DFT (PBE) gives an iodine dopant on a tellurium site (6-fold site) in a sheet of InAlSTe₂ (12.5% I-doped) (remark: doubtful) a workfunction of 5.2 eV.
DFT (PBE) gives a (001) slab of TiGeSi in C2/c (10.9 Å thin film) a workfunction of 3.9 eV.
BLYP gives a (112̄0) slab of Ru-Ir compound RuIr in P6̄m2 (4.1 Å thin film) a workfunction of 4.6 eV.
DFT (LDA) gives a (111) slab of fcc copper (16.5 Å thin film) a workfunction of 5.2 eV. In the lab, it shows a work function of 4.94 eV (fcc, (111) face, photoemission spectral width with He I).